Computed values

TiNiSi2 (space group P4/mmm, No. 123), -1% biaxial strain in the (001) plane | GGA-PBEsol | unit-cell parameter a 3.739 Å | unit-cell edge length c 3.531 Å | density 5.475 g/cm3 | average nearest-neighbor distance 2.571 Å | smallest first-neighbour distance of silicon 2.571 Å | longest Si–X distance (X = first-shell neighbor) 2.644 Å
CuSnZn2O4 (space group C2/m, No. 12), +0.75% biaxial strain in the (001) plane | GGA-PBE | unit-cell parameter a 11.84 Å | b-axis lattice constant 3.324 Å | unit-cell edge length c 6.316 Å | density 5.826 g/cm3 | average nearest-neighbor distance 1.957 Å | smallest first-neighbour distance of tin 2.126 Å
Hf2ZrTi2N5 (space group Imm2, No. 44), +1.6% biaxial strain in the (100) plane | r²SCAN | unit-cell parameter a 3.108 Å | b-axis lattice constant 4.511 Å | unit-cell edge length c 15.93 Å | density 9.129 g/cm3 | average nearest-neighbor distance 2.206 Å | smallest first-neighbour distance of titanium 2.187 Å
HfTiO4 (space group I-4m2), -1% uniaxial strain along [001] | GGA-PBEsol | unit-cell parameter a 3.890 Å | unit-cell edge length c 9.925 Å | density 6.421 g/cm3 | average nearest-neighbor distance 1.975 Å | smallest first-neighbour distance of hafnium 2.013 Å | longest Hf–X distance (X = first-shell neighbor) 2.125 Å; vs experiment: unstrained HfTiO4 (Pbcn): density = 7.21 g/cm³
WMoGe2Si2 (space group Cm, No. 8), -1% biaxial strain in the (010) plane | GGA-PBE | unit-cell parameter a 8.628 Å | b-axis lattice constant 3.301 Å | unit-cell edge length c 12.62 Å | density 9.309 g/cm3 | average nearest-neighbor distance 2.619 Å | smallest first-neighbour distance of molybdenum 2.590 Å
Sc3Co2Ge3 (space group Cmcm, No. 63), -1% biaxial strain in the (001) plane | r²SCAN | unit-cell parameter a 3.969 Å | b-axis lattice constant 9.752 Å | unit-cell edge length c 13.33 Å | density 6.057 g/cm3 | average nearest-neighbor distance 2.501 Å | smallest first-neighbour distance of germanium 2.295 Å; vs experiment: Sc3Co2Ge3 (Cmcm): a = 4.078, b = 9.93, c = 13.243 Å (diffraction, on the paper's own axes)
ordered Zr0.5Ti0.5Si (space group Pmmm, No. 47) | GGA-PBEsol | unit-cell parameter a 3.760 Å | b-axis lattice constant 3.861 Å | unit-cell edge length c 4.356 Å | density 5.126 g/cm3 | average nearest-neighbor distance 2.695 Å
GdFe4Al (space group P6/mmm, No. 191) | PBE+U | unit-cell parameter a 8.893 Å | unit-cell edge length c 3.957 Å
Gd2Ni12As4P3 (space group P-6, No. 174) | PBE+U | unit-cell parameter a 9.241 Å | unit-cell edge length c 3.793 Å
bismuth iron oxide (BiFeO3) (space group R3c, No. 161), -1% biaxial strain in the (0001) plane | GGA-PBEsol (remark: not the ground state) | unit-cell parameter a 5.405 Å | unit-cell edge length c 13.52 Å | density 9.113 g/cm3 | average nearest-neighbor distance 2.022 Å | smallest first-neighbour distance of bismuth 2.369 Å | longest Bi–X distance (X = first-shell neighbor) 2.426 Å; vs experiment: unstrained BiFeO3 (R3c): density = 8.31 g/cm³ (polycrystal, pycnometer); unstrained BiFeO3 (R3c): a = 5.572, c = 13.835 Å (10 K, diffraction)
Cd2Hg3Se2Te3 (space group Imm2, No. 44), +1.5% biaxial strain in the (001) plane | GGA-PBEsol | unit-cell parameter a 4.576 Å | b-axis lattice constant 4.577 Å | unit-cell edge length c 30.85 Å | density 7.027 g/cm3 | average nearest-neighbor distance 2.734 Å | smallest first-neighbour distance of selenium 2.675 Å
InCuO (space group Cmme, No. 67) | GGA-PBEsol | unit-cell parameter a 5.923 Å | b-axis lattice constant 8.447 Å | unit-cell edge length c 4.111 Å | density 6.277 g/cm3 | average nearest-neighbor distance 1.988 Å
fluorite-type cobalt disilicide | GGA-PBEsol | unit-cell parameter a 5.326 Å | density 5.060 g/cm3 | average nearest-neighbor distance 2.306 Å | smallest first-neighbour distance of cobalt 2.306 Å | longest Co–X distance (X = first-shell neighbor) 2.306 Å; vs experiment: a = 5.36 Å (fluorite, 298 K), density = 5 g/cm³ (cubic)
LiSr2Ge3 (space group Pnnm, No. 58), -1% uniaxial strain along [010] | GGA-PBEsol | unit-cell parameter a 11.03 Å | b-axis lattice constant 11.62 Å | unit-cell edge length c 4.569 Å | density 4.538 g/cm3 | average nearest-neighbor distance 2.766 Å | smallest first-neighbour distance of lithium 2.767 Å
Pb3Sn2S5 (space group C2/m) | r²SCAN | unit-cell parameter a 13.22 Å | b-axis lattice constant 5.911 Å | unit-cell edge length c 9.350 Å | density 6.548 g/cm3 | average nearest-neighbor distance 2.905 Å | angle between the a and c axes of the conventional cell 135.0 degrees
NbZrSi2O8 (space group I-4m2, No. 119) | GGA-PBEsol | unit-cell parameter a 6.597 Å | unit-cell edge length c 5.918 Å | density 4.750 g/cm3 | average nearest-neighbor distance 1.713 Å | smallest first-neighbour distance of zirconium 2.138 Å | longest Zr–X distance (X = first-shell neighbor) 2.236 Å